DFT results

cubanite (CuFe2S3) (Pnma) was studied in r2SCAN, where its spin magnetic moment μ_S on the iron atom equals 3.24 μB. Experiment gives CuFe2S3 (Pnma) an ordered moment of 3.2 μB (orthorhombic cubanite, single crystal, for Fe, neutron diffraction). beta-FeB was studied in HSE06+D3, where its spin magnetic moment μ_S on the iron atom equals 2.91 μB. Experimentally, FeB (Pnma) has an ordered moment of 1.1 μB (for Fe, 4 K, magnetisation). Within revPBE, L12 Fe3Pt (Pm-3m) is found to have a spin magnetic moment μ_S on the iron atom of 2.82 μB and a spin magnetic moment μ_S on the platinum atom of 0.40 μB. In the lab, it shows an ordered moment of 2.7 μB (for Fe) and an ordered moment of 0.5 μB (Cu3Au type, for Pt, 4.2 K, atomically ordered). Within vdW-DF3-opt2, Fe2MnGa (Fm-3m) is found to have a spin magnetic moment μ_S on the iron atom of 0.02 μB and a spin magnetic moment μ_S on the manganese atom of 2.24 μB. Within revPBE, L12 FePd3 (Pm-3m) is found to have a spin magnetic moment μ_S on the iron atom of 3.39 μB and a spin magnetic moment μ_S on the palladium atom of 0.35 μB. When it is measured, the ordered moment is 2.86 μB (for Fe, ordered alloy, neutron diffraction) and the ordered moment is 0.51 μB (powder, for Pd, 300 K, neutron diffraction with magnetization). β-FeSO4 was studied in r2SCAN, where its spin magnetic moment μ_S on the iron atom equals 3.39 μB. Measurements on FeSO4 (CrVO4 type, Cmcm) find an ordered moment of 4.1 μB (for Fe). Within r²SCAN+rVV10, epsilon-FeSi (P213) is found to have a spin magnetic moment μ_S on the iron atom of 1.48 μB. cementite (Fe3C) (Pnma) was studied in r2SCAN, where its spin magnetic moment μ_S on the iron atom equals 2.45 μB. orthorhombic NdFeO3 (Pnma) was studied in r²SCAN0 (remark: 4f moments left out), where its spin magnetic moment μ_S on the iron atom equals 4.06 μB. In experiments on it, the ordered moment is 4.57 μB (for Fe, 43 K, neutron powder diffraction). chalcopyrite AgFeSe2 (I-42d) was studied in PBE, where its spin magnetic moment μ_S on the iron atom equals 3.09 μB. spinel FeCr2S4 (Fd-3m) was studied in MS2, where its spin magnetic moment μ_S on the iron atom equals 3.18 μB and its spin magnetic moment μ_S on the chromium atom equals 2.61 μB. Measurements on FeCr2S4 (Fd-3m) find an ordered moment of 4.2 μB (for Fe, at 4.2 K, by neutron diffraction, on a powder) and an ordered moment of 2.9 μB (for Cr, 4.2 K, neutron powder diffraction). Within rev-vdW-DF2, CuAl2-type FeGe2 is found to have a spin magnetic moment μ_S on the iron atom of 1.36 μB. When FeGe2 (I4/mcm) is measured, the ordered moment is 1 μB (for Fe, 4.2 K, approximate). Within PBE+D3, LaFeO3 perovskite (Pnma) is found to have a spin magnetic moment μ_S on the iron atom of 3.54 μB. Measurements on it find an ordered moment of 4.4 μB (for Fe, 110 K, neutron powder diffraction). orthorhombic Fe2TiO4 (Imma) was studied in rVV10, where its spin magnetic moment μ_S on the iron atom equals 3.15 μB. In experiments on Fe2TiO4 (phase not stated), the ordered moment is 4.2 μB (for Fe, 4.2 K). Within r²SCAN+rVV10, beta-NaFeO2 is found to have a spin magnetic moment μ_S on the iron atom of 3.52 μB. As measured, NaFeO2 (Pna21) has an ordered moment of 4.2 μB (β, for Fe, 290 K). Within BLYP, hexagonal Fe2(SeO3)3 (P63/m) is found to have a spin magnetic moment μ_S on the iron atom of 3.65 μB.